Relaxed structures from a DFT study of Nb on Y's site in YOF (R-3m)

They can include metastable forms and reference structures, such as a clean host or a free molecule. Learned potentials proposed many of the starting structures, and made any amorphous part.

A periodic cell (F22NbO22Y21, charge -3, net moment 1 μB), relaxed in DD-RSH-CAM:
66
Lattice="7.5924 -6.5752 0 -7.5924 -2.1917 6.2998 -1.8981 -7.6711 -6.2998" pbc="T T T"
F 0.127 -8.861 -5.719
Y -1.936 -9.871 -4.553
Y 1.894 -9.857 -4.598
Y 3.857 -13.2 -4.472
O -1.759 -7.742 -4.397
O 0.005 -10.967 -4.014
O 3.737 -10.928 -4.033
O 1.93 -7.661 -4.03
O 1.905 -9.851 -2.361
O -0.016 -13.138 -2.276
O -1.765 -9.784 -2.328
O 5.685 -9.814 -2.26
Nb -2.239 -7.478 -2.309
O 0.028 -6.719 -2.317
O -3.985 -6.467 -2.08
Y 3.802 -10.927 -1.758
Y -3.732 -10.778 -1.788
Y -5.702 -7.721 -1.756
Y -0.111 -4.533 -1.761
Y 0.015 -10.907 -1.746
Y 1.869 -7.705 -1.741
Y 5.692 -7.646 -1.719
F -1.921 -11.961 -0.777
F -5.599 -12.055 -0.748
F -7.608 -8.781 -0.682
F 3.751 -8.782 -0.695
F 1.825 -5.509 -0.724
F -0.029 -2.177 -0.678
F 1.809 -11.914 -0.591
F -3.899 -8.805 -0.559
F -1.921 -5.486 -0.626
F 0.257 -8.925 -0.529
F -1.86 -14.115 0.607
F 5.604 -7.711 0.628
F 3.716 -4.365 0.627
F -3.758 -10.967 0.709
F -5.732 -7.609 0.686
F 1.946 -7.623 0.731
F -3.789 -4.365 0.721
F -0.019 -4.401 0.679
F -0.101 -11.014 0.795
F -1.9 -7.693 0.878
Y -0.028 -8.769 1.733
Y -1.913 -5.517 1.743
Y 1.896 -5.462 1.749
Y -1.92 -12.114 1.799
Y -3.779 -8.765 1.753
Y -7.592 -8.724 1.757
Y 3.831 -8.714 1.783
Y -5.709 -5.452 1.756
O -1.92 -9.88 2.347
O 1.875 -9.855 2.297
O -7.553 -6.56 2.336
O -3.837 -6.562 2.318
O 0.021 -6.567 2.305
O 3.724 -6.534 2.292
O -1.899 -3.342 2.297
O -0.013 -8.753 4.009
O -3.796 -8.746 4.032
O -5.709 -5.483 4.036
O -1.887 -5.501 3.981
O -3.87 -2.227 4.008
Y -3.796 -6.544 4.572
Y -0.01 -6.544 4.56
Y -5.729 -3.318 4.571
F -1.884 -7.655 5.643

A periodic cell (F22NbO22Y21, charge -4, net moment 2 μB), relaxed in DD-RSH-CAM with forces of up to 0.13 eV/Å left:
66
Lattice="7.5924 -6.5752 0 -7.5924 -2.1917 6.2998 -1.8981 -7.6711 -6.2998" pbc="T T T"
F 0.151 -8.892 -5.711
Y 1.908 -9.855 -4.576
Y 3.851 -13.2 -4.495
Y -1.933 -9.882 -4.535
O -1.767 -7.743 -4.502
O 0.037 -10.971 -3.985
O 3.722 -10.953 -4.036
O 1.939 -7.66 -4.008
Nb -2.183 -7.519 -2.403
O -0.002 -13.155 -2.27
O 1.927 -9.859 -2.345
O -1.738 -9.826 -2.299
O 5.696 -9.763 -2.277
O 0.06 -6.722 -2.28
O -3.953 -6.5 -2.058
Y 3.871 -10.981 -1.77
Y -3.717 -10.762 -1.787
Y -5.64 -7.763 -1.764
Y -0.151 -4.557 -1.759
Y 0.049 -10.934 -1.726
Y 1.894 -7.725 -1.719
Y 5.702 -7.64 -1.709
F -1.91 -11.976 -0.777
F -5.574 -12.067 -0.723
F -7.588 -8.799 -0.666
F 3.755 -8.812 -0.68
F 1.853 -5.508 -0.709
F -0.027 -2.182 -0.665
F 1.84 -11.929 -0.589
F -4.046 -8.922 -0.459
F 0.261 -8.93 -0.52
F -1.914 -5.221 -0.459
F -1.827 -14.094 0.586
F 5.586 -7.735 0.609
F 3.727 -4.376 0.64
F -5.747 -7.583 0.726
F 1.95 -7.628 0.735
F 0.067 -4.384 0.73
F -3.722 -11.014 0.769
F -0.096 -11.028 0.786
F -1.915 -7.674 0.81
F -3.848 -4.356 0.815
Y -0.029 -8.768 1.736
Y -1.917 -12.144 1.816
Y -3.778 -8.768 1.778
Y -7.602 -8.7 1.779
Y 3.852 -8.723 1.795
Y -1.911 -5.527 1.78
Y 1.903 -5.458 1.761
Y -5.7 -5.446 1.773
O -1.906 -9.846 2.345
O 1.836 -9.847 2.315
O -3.824 -6.581 2.345
O 0.02 -6.579 2.31
O -7.53 -6.542 2.349
O 3.723 -6.533 2.288
O -1.881 -3.373 2.298
O -0.014 -8.744 4.029
O -5.684 -5.475 4.046
O -1.878 -5.522 4.009
O -3.887 -2.273 3.999
O -3.785 -8.755 4.061
Y -3.799 -6.543 4.597
Y 0.011 -6.543 4.573
Y -5.736 -3.321 4.586
F -1.873 -7.654 5.674

A periodic cell (F22NbO22Y21, charge -2), relaxed in DD-RSH-CAM with forces of up to 0.16 eV/Å left:
66
Lattice="7.5924 -6.5752 0 -7.5924 -2.1917 6.2998 -1.8981 -7.6711 -6.2998" pbc="T T T"
F 0.159 -8.899 -5.743
Y -1.914 -9.877 -4.577
Y 1.902 -9.878 -4.578
Y 3.942 -13.226 -4.364
O -1.716 -7.774 -4.419
O -0.018 -10.959 -3.978
O 3.774 -10.95 -3.994
O 1.904 -7.659 -4.016
O -0.021 -13.135 -2.269
O -5.733 -9.879 -2.302
O 1.884 -9.851 -2.348
O 5.686 -9.829 -2.269
O -1.874 -9.707 -2.338
O -0.063 -6.675 -2.328
Nb -2.091 -7.519 -2.183
O -3.973 -6.486 -2.051
Y -3.779 -10.886 -1.771
Y 1.854 -7.686 -1.754
Y -0.024 -10.891 -1.735
Y 3.784 -10.944 -1.735
Y -5.721 -7.682 -1.718
Y 5.676 -7.646 -1.719
Y -0.063 -4.453 -1.749
F -5.579 -12.067 -0.766
F -1.933 -11.945 -0.778
F -7.605 -8.782 -0.679
F -3.854 -8.812 -0.674
F 3.735 -8.772 -0.697
F -1.893 -5.491 -0.708
F 1.816 -5.515 -0.749
F -0.023 -2.196 -0.693
F 1.778 -11.923 -0.608
F 0.224 -8.888 -0.558
F -1.861 -14.112 0.632
F 3.675 -4.35 0.641
F -3.783 -10.964 0.72
F 5.616 -7.726 0.666
F -5.71 -7.626 0.684
F 1.948 -7.61 0.737
F -3.785 -4.381 0.702
F -0.012 -4.4 0.683
F -0.102 -10.993 0.776
F -1.913 -7.677 0.828
Y -3.79 -8.757 1.739
Y -0.033 -8.761 1.731
Y -7.596 -8.736 1.739
Y -1.904 -5.508 1.733
Y -1.922 -12.074 1.792
Y 3.795 -8.733 1.761
Y -5.715 -5.461 1.757
Y 1.915 -5.47 1.774
O -1.925 -9.859 2.336
O 1.878 -9.859 2.284
O -7.578 -6.555 2.337
O -3.827 -6.559 2.309
O 0.016 -6.573 2.303
O 3.779 -6.561 2.339
O -1.913 -3.31 2.307
O -3.805 -8.751 4.018
O -0.011 -8.762 4.013
O -5.705 -5.473 4.029
O -1.886 -5.502 3.977
Y -3.796 -6.563 4.57
Y -0.014 -6.561 4.562
Y -5.712 -3.302 4.559
F -1.892 -7.661 5.624

A periodic cell (F22NbO22Y21, charge -4), relaxed in DD-RSH-CAM:
66
Lattice="7.5924 -6.5752 0 -7.5924 -2.1917 6.2998 -1.8981 -7.6711 -6.2998" pbc="T T T"
F 0.149 -8.879 -5.726
Y 1.9 -9.857 -4.591
Y -1.937 -9.879 -4.532
Y 3.888 -13.214 -4.416
O -1.721 -7.768 -4.388
O 0.016 -10.973 -4.003
O 3.726 -10.904 -4.032
O 1.943 -7.663 -4.027
O 1.914 -9.854 -2.355
Nb -2.266 -7.445 -2.362
O -0.003 -13.142 -2.259
O -1.744 -9.82 -2.314
O 0.072 -6.726 -2.307
O 5.696 -9.795 -2.23
O -3.996 -6.465 -2.017
Y 3.829 -10.943 -1.76
Y -3.711 -10.741 -1.791
Y -5.678 -7.748 -1.761
Y -0.148 -4.581 -1.765
Y 0.028 -10.915 -1.734
Y 1.878 -7.72 -1.728
Y 5.705 -7.643 -1.701
F -1.92 -11.974 -0.783
F -5.57 -12.059 -0.735
F -7.596 -8.796 -0.675
F 3.753 -8.796 -0.676
F 1.827 -5.518 -0.711
F -0.017 -2.164 -0.661
F 1.809 -11.879 -0.558
F -1.911 -5.474 -0.561
F 0.293 -8.952 -0.503
F -3.908 -8.821 -0.521
F -1.821 -14.104 0.594
F 5.607 -7.731 0.624
F 3.685 -4.351 0.616
F -3.729 -10.969 0.724
F -5.737 -7.6 0.691
F 1.95 -7.628 0.734
F -0.002 -4.398 0.691
F -0.117 -11.022 0.811
F -3.785 -4.368 0.752
F -1.893 -7.704 0.941
Y -0.018 -8.78 1.744
Y -1.914 -12.146 1.834
Y -3.768 -8.779 1.773
Y -7.596 -8.707 1.777
Y 3.859 -8.709 1.805
Y -5.695 -5.452 1.769
Y -1.907 -5.529 1.764
Y 1.902 -5.462 1.757
O 1.877 -9.859 2.305
O -3.835 -6.575 2.33
O 0.036 -6.573 2.314
O -7.522 -6.543 2.346
O 3.698 -6.543 2.296
O -1.891 -3.37 2.301
O -1.911 -9.886 2.37
O -0.001 -8.755 4.017
O -1.882 -5.528 3.99
O -3.876 -2.253 4.022
O -3.789 -8.753 4.053
O -5.688 -5.48 4.05
Y -3.792 -6.546 4.589
Y 0.002 -6.543 4.569
Y -5.723 -3.329 4.583
F -1.863 -7.662 5.63

A periodic cell (F22NbO22Y21, charge -3, net moment 3 μB), relaxed in DD-RSH-CAM with forces of up to 0.12 eV/Å left:
66
Lattice="7.5924 -6.5752 0 -7.5924 -2.1917 6.2998 -1.8981 -7.6711 -6.2998" pbc="T T T"
F 0.063 -8.828 -5.687
Y 1.877 -9.836 -4.584
Y 3.856 -13.107 -4.5
Y -1.909 -9.929 -4.524
O -1.887 -7.785 -4.233
O 3.712 -10.9 -4.065
O 0.033 -10.985 -4.026
O 1.918 -7.676 -4.038
O -1.904 -10.09 -2.358
O -0.001 -13.159 -2.282
O 1.902 -9.87 -2.345
O -4.051 -6.53 -2.268
O 0.228 -6.535 -2.285
O 5.679 -9.748 -2.245
Nb -1.906 -6.923 -2.232
Y 3.839 -10.981 -1.809
Y -0.079 -4.406 -1.79
Y -3.772 -10.939 -1.731
Y -0.013 -10.929 -1.737
Y -5.727 -7.723 -1.723
Y 1.916 -7.72 -1.746
Y 5.685 -7.634 -1.724
F -5.66 -12.083 -0.712
F -1.913 -12.096 -0.674
F -7.618 -8.788 -0.684
F 3.749 -8.784 -0.687
F -0.011 -2.165 -0.685
F 1.822 -11.971 -0.617
F -3.992 -8.88 -0.605
F 0.181 -8.873 -0.597
F 1.929 -5.431 -0.641
F -1.904 -5.453 -0.532
F -1.886 -14.212 0.613
F -3.765 -10.989 0.692
F -0.093 -10.964 0.732
F 5.614 -7.721 0.66
F -5.743 -7.619 0.691
F 1.922 -7.628 0.706
F -3.816 -4.383 0.698
F -0.002 -4.382 0.707
F 3.809 -4.404 0.679
F -1.914 -7.681 0.89
Y -3.793 -8.783 1.717
Y -0.055 -8.776 1.705
Y 3.777 -8.766 1.732
Y 1.925 -5.488 1.747
Y -5.692 -5.447 1.724
Y -1.909 -12.149 1.813
Y -7.654 -8.699 1.79
Y -1.913 -5.51 1.768
O -1.925 -9.877 2.325
O 1.858 -9.848 2.278
O -3.834 -6.568 2.318
O 0.02 -6.562 2.306
O 3.778 -6.608 2.297
O -7.517 -6.484 2.273
O -1.957 -3.316 2.289
O -3.8 -8.751 4.019
O -0.014 -8.752 3.994
O -5.697 -5.452 4.016
O -1.904 -5.509 4.008
O -3.845 -2.229 3.98
Y -3.833 -6.57 4.572
Y 0 -6.557 4.555
Y -5.724 -3.296 4.557
F -1.886 -7.666 5.628

A periodic cell (F22NbO22Y21, charge -1, net moment 3 μB), relaxed in DD-RSH-CAM with forces of up to 0.12 eV/Å left:
66
Lattice="7.5924 -6.5752 0 -7.5924 -2.1917 6.2998 -1.8981 -7.6711 -6.2998" pbc="T T T"
F 0.016 -8.779 -5.613
Y 1.907 -9.864 -4.575
Y 3.77 -13.146 -4.542
Y -1.904 -9.838 -4.542
O -1.905 -7.629 -4.098
O -0.015 -10.952 -4.009
O 3.803 -10.983 -3.992
O 1.929 -7.681 -4.034
O -0.016 -13.146 -2.294
O 1.91 -9.873 -2.349
O -1.897 -9.809 -2.315
O 5.685 -9.848 -2.292
O -3.939 -6.566 -2.281
O 0.147 -6.571 -2.3
Nb -1.925 -7.504 -1.907
Y 3.776 -10.973 -1.749
Y -3.787 -10.906 -1.749
Y -0.022 -10.909 -1.745
Y -5.722 -7.688 -1.729
Y 1.915 -7.691 -1.74
Y 5.693 -7.664 -1.743
Y 0.003 -4.403 -1.736
F -1.916 -12.011 -0.75
F -1.905 -5.492 -0.777
F -5.688 -12.048 -0.705
F 1.865 -11.992 -0.656
F -7.605 -8.782 -0.682
F 3.779 -8.79 -0.689
F 1.914 -5.435 -0.662
F -0.002 -2.181 -0.684
F -4.055 -8.912 -0.556
F 0.231 -8.904 -0.573
F -1.886 -14.181 0.662
F -3.765 -11.04 0.728
F -0.058 -11.028 0.739
F -1.914 -7.673 0.668
F 5.661 -7.677 0.677
F -5.762 -7.607 0.72
F 1.935 -7.619 0.719
F -3.769 -4.395 0.695
F -0.04 -4.39 0.683
F 3.799 -4.37 0.699
Y -3.786 -8.763 1.724
Y -0.026 -8.758 1.712
Y 3.78 -8.763 1.732
Y -5.722 -5.479 1.742
Y -1.908 -5.488 1.738
Y -1.904 -12.065 1.758
Y -7.571 -8.757 1.763
Y 1.895 -5.473 1.753
O -1.905 -9.854 2.301
O 1.871 -9.864 2.272
O -7.607 -6.58 2.337
O -3.809 -6.573 2.297
O -0.009 -6.571 2.291
O 3.78 -6.581 2.294
O -1.899 -3.277 2.302
O -3.785 -8.758 4.016
O -0.008 -8.757 4.003
O -5.698 -5.467 4
O -1.906 -5.478 3.985
O -3.837 -2.207 3.96
Y -5.71 -3.284 4.548
Y -3.801 -6.568 4.552
Y -0.009 -6.559 4.558
F -1.897 -7.655 5.624

A periodic cell (F22NbO22Y21, charge -1, net moment 3 μB), relaxed in HSE06 with forces of up to 0.11 eV/Å left:
66
Lattice="7.5924 -6.5752 0 -7.5924 -2.1917 6.2998 -1.8981 -7.6711 -6.2998" pbc="T T T"
F 0.012 -8.778 -5.614
Y 1.904 -9.86 -4.569
Y 3.776 -13.151 -4.527
Y -1.904 -9.839 -4.532
O -1.903 -7.636 -4.096
O -0.018 -10.957 -4.01
O 3.801 -10.983 -3.995
O 1.929 -7.677 -4.034
O -0.013 -13.143 -2.289
O 1.916 -9.876 -2.345
O -1.898 -9.791 -2.297
O 5.686 -9.843 -2.287
O -3.926 -6.571 -2.267
O 0.13 -6.573 -2.284
Nb -1.922 -7.499 -1.929
Y 3.782 -10.975 -1.753
Y -3.788 -10.899 -1.754
Y -0.019 -10.902 -1.749
Y -5.715 -7.695 -1.733
Y 1.908 -7.699 -1.744
Y 5.694 -7.665 -1.742
Y -0.003 -4.401 -1.738
F -1.903 -5.506 -0.771
F -5.689 -12.045 -0.702
F -1.913 -12.011 -0.749
F 1.865 -11.994 -0.659
F -7.605 -8.782 -0.68
F 3.78 -8.789 -0.687
F 1.916 -5.434 -0.661
F -0.001 -2.183 -0.681
F -4.044 -8.906 -0.56
F 0.214 -8.896 -0.578
F -1.913 -7.674 0.636
F -1.884 -14.185 0.662
F -3.764 -11.041 0.722
F -0.059 -11.027 0.733
F 5.666 -7.676 0.679
F -5.764 -7.606 0.717
F 1.933 -7.618 0.711
F -3.769 -4.398 0.689
F -0.04 -4.391 0.681
F 3.802 -4.371 0.7
Y -3.79 -8.766 1.721
Y -0.021 -8.76 1.71
Y 3.781 -8.763 1.736
Y -5.72 -5.477 1.741
Y -1.909 -5.484 1.74
Y -1.905 -12.064 1.763
Y -7.575 -8.761 1.773
Y 1.892 -5.477 1.753
O 1.87 -9.864 2.268
O -1.906 -9.845 2.299
O -7.605 -6.579 2.333
O -3.805 -6.578 2.294
O -0.015 -6.574 2.289
O 3.777 -6.578 2.292
O -1.898 -3.279 2.297
O -3.789 -8.759 4.018
O -0.011 -8.756 4.002
O -5.699 -5.471 4.002
O -1.906 -5.475 3.99
O -3.841 -2.211 3.963
Y -5.711 -3.284 4.544
Y -3.799 -6.566 4.552
Y -0.009 -6.559 4.557
F -1.897 -7.655 5.629
